DFT results

1. Pb5SnS5Se [P3m1, #156], +2.4% equibiaxial strain in (0001): r²SCAN lattice constant a 4.330 Å, lattice constant c 20.22 Å, density 7.051 g/cm³, mean distance to the nearest neighbour 3.000 Å, shortest distance from Se to its first shell of neighbours 3.033 Å, longest distance from Se to its first shell of neighbours 3.086 Å
2. A15 Nb3Ga: r²SCAN lattice constant a 5.164 Å, density 8.405 g/cm³, mean distance to the nearest neighbour 2.658 Å [measured: a = 5.163 Å]
3. ordered Mg0.5Zn0.5O [P-3m1, #164], [0001] axis strained uniaxially by +0.5%: r²SCAN lattice constant a 2.993 Å, lattice constant c 14.76 Å, density 5.296 g/cm³, mean distance to the nearest neighbour 2.115 Å, shortest distance from O to its first shell of neighbours 2.095 Å, longest distance from O to its first shell of neighbours 2.143 Å
4. stannite-type Cu2CdGeTe4, 1.5 GPa: r²SCAN lattice constant a 6.128 Å, lattice constant c 11.88 Å, density 6.123 g/cm³, mean distance to the nearest neighbour 2.589 Å, shortest distance from Cd to its first shell of neighbours 2.813 Å, longest distance from Cd to its first shell of neighbours 2.813 Å [measured: Cu2CdGeTe4 (tetragonal, I-42m) at ambient pressure: a = 6.114 Å (XRD), density = 6.05 g/cm³]
5. B1 zirconium nitride, [111] axis strained uniaxially by -1.5%: r²SCAN lattice constant a 4.577 Å, density 7.293 g/cm³, mean distance to the nearest neighbour 2.288 Å, shortest distance from Zr to its first shell of neighbours 2.288 Å, longest distance from Zr to its first shell of neighbours 2.288 Å, mean transverse strain 0.436 % [measured: unstrained ZrN (cubic, Fm-3m): density = 7.3 g/cm³ (293 K); unstrained ZrN (fcc, Fm-3m): a = 4.577 Å]
6. ThCr2Si2-type SrCo2Si2 [I4/mmm, #139], +1% equibiaxial strain in (001): r²SCAN lattice constant a 3.943 Å, lattice constant c 10.71 Å, density 5.221 g/cm³, mean distance to the nearest neighbour 2.444 Å, shortest distance from Sr to its first shell of neighbours 3.207 Å, longest distance from Sr to its first shell of neighbours 3.324 Å [measured: unstrained SrCo2Si2 (I4/mmm): a = 3.974 Å (powder X-ray diffraction)]
7. ordered CuAlS1.5Te0.5 [C2, #5], +2.25% equibiaxial strain in (100): r²SCAN lattice constant a 11.87 Å, lattice constant b 5.600 Å, lattice constant c 5.610 Å, density 4.055 g/cm³, mean distance to the nearest neighbour 2.332 Å, shortest distance from S to its first shell of neighbours 2.283 Å
8. Tl5Br3I2 [C2/m]: r²SCAN lattice constant a 17.25 Å, lattice constant b 4.717 Å, lattice constant c 12.22 Å, density 6.283 g/cm³, mean distance to the nearest neighbour 3.288 Å, β of the conventional cell 126.3 °
9. WRhPtNi [I-4m2, #119]: r²SCAN lattice constant a 3.808 Å, lattice constant c 7.556 Å, density 16.38 g/cm³, mean distance to the nearest neighbour 2.682 Å
10. ordered Cd0.5Zn0.5Se [I-42d, #122]: GGA-PBEsol lattice constant a 5.876 Å, lattice constant c 11.61 Å, density 5.566 g/cm³, mean distance to the nearest neighbour 2.491 Å
11. GdCuOSe [P4/nmm]: GGA-PBEsol lattice constant a 3.876 Å, lattice constant c 8.568 Å, density 8.146 g/cm³, mean distance to the nearest neighbour 2.366 Å, shortest distance from Se to its first shell of neighbours 2.476 Å, longest distance from Se to its first shell of neighbours 2.476 Å [measured: a = 3.919, c = 8.723 Å (powder X-ray diffraction)]
12. Al6N5P [P31m, #157], +2.4% equibiaxial strain in (0001): r²SCAN lattice constant a 5.731 Å, lattice constant c 5.092 Å, density 3.015 g/cm³, mean distance to the nearest neighbour 1.946 Å, shortest distance from Al to its first shell of neighbours 1.895 Å, longest distance from Al to its first shell of neighbours 2.037 Å
13. CsBrF2 [Pnnm, #58], +1% equibiaxial strain in (010): r²SCAN lattice constant a 5.930 Å, lattice constant b 7.640 Å, lattice constant c 4.967 Å, density 3.701 g/cm³, mean distance to the nearest neighbour 2.249 Å, shortest distance from F to its first shell of neighbours 1.974 Å
14. Ga4NP3 [Amm2, #38]: r²SCAN lattice constant a 3.695 Å, lattice constant b 7.407 Å, lattice constant c 10.44 Å, density 4.485 g/cm³, mean distance to the nearest neighbour 2.167 Å
15. Ta2O5 (tantalum pentoxide) [Pmmn, #59], [010] axis strained uniaxially by -1.5%: r²SCAN lattice constant a 3.863 Å, lattice constant b 12.81 Å, lattice constant c 3.890 Å, density 7.626 g/cm³, mean distance to the nearest neighbour 1.892 Å, shortest distance from O to its first shell of neighbours 1.842 Å [measured: unstrained Ta2O5 (phase not stated): density = 8.02 g/cm³]
16. β-barium hexafluorozirconate: r²SCAN lattice constant a 7.627 Å, lattice constant b 11.51 Å, lattice constant c 5.469 Å, density 4.740 g/cm³, mean distance to the nearest neighbour 2.157 Å [measured: a = 7.681, b = 11.357, c = 5.511 Å (293 K, diffraction, on the paper's own axes)]